Calculations on C12H12N2Te2 [P-1] (at 6 gigapascals) with r2SCAN+D3(BJ) yield a cell volume per atom of 9 Å³/atom. When C12H12N2Te2 (P-1) at ambient pressure is measured, the volume is 11.63 Å³/atom (93 K, diffraction). With PET-OMat-S+D3(BJ) (machine-learned potential), we obtain for Sc5GaN6 [P4/mmm] a cell volume per atom of 11 Å³/atom. With GGA-PBEsol, we obtain for zinc hydride [P42/mnm] a cell volume per atom of 8 Å³/atom. Calculations on C2Cl4N3P [Cmcm] (at 1 gigapascals) with PET-MAD-S 1.6+D3(BJ) (machine-learned potential) yield a cell volume per atom of 18 Å³/atom. With GFN1-xTB (tight binding), we obtain for ordered Ga0.375Al0.625As [Cm] (Cm ordering, 50% unlike pairs) a cell volume per atom of 23 Å³/atom. With r²SCAN, we obtain for CuZn2Ge [P63/mmc] a cell volume per atom of 15 Å³/atom. Calculations on CsCl-type barium oxide with GGA-PBEsol yield a cell volume per atom of 18 Å³/atom. With GGA-PBEsol, we obtain for FeCoNi [Amm2] a cell volume per atom of 11 Å³/atom. Calculations on CCl3F3Si [C2/m] (at 3 GPa) with SevenNet-l3i5+D3(BJ) (machine-learned potential) yield a cell volume per atom of 17 Å³/atom. In experiments on CCl3F3Si (C2/m) at ambient pressure, the volume is 21.24 Å³/atom (diffraction). With GGA-PBEsol, we obtain for K4Au4SnGe [C2] a cell volume per atom of 28 Å³/atom. Calculations on TaNi2Mo8 [C2/m] with HSE yield a cell volume per atom of 15 Å³/atom. Calculations on Zn2VSe4 [I-4] (-1.2% biaxial strain in the (001) plane) with PET-OMat-S (machine-learned potential) yield a cell volume per atom of 25 Å³/atom. Calculations on Ti3Sn [Pm-3m] (-0.8% equibiaxial strain in (001)) with vdW-DF2 yield a cell volume per atom of 19 Å³/atom. With r2SCAN+rVV10, we obtain for ZnSnS [Cmcm] (at 1 gigapascals) a cell volume per atom of 21 Å³/atom. With PET-OMat-S (machine-learned potential), we obtain for stannite-type Cu2CdSiTe4 a cell volume per atom of 29 Å³/atom. With HSE06+D3(BJ), we obtain for CH2ClI [Pna21] a cell volume per atom of 19 Å³/atom. Measurements on it find a volume of 20.71 Å³/atom (180 K, diffraction).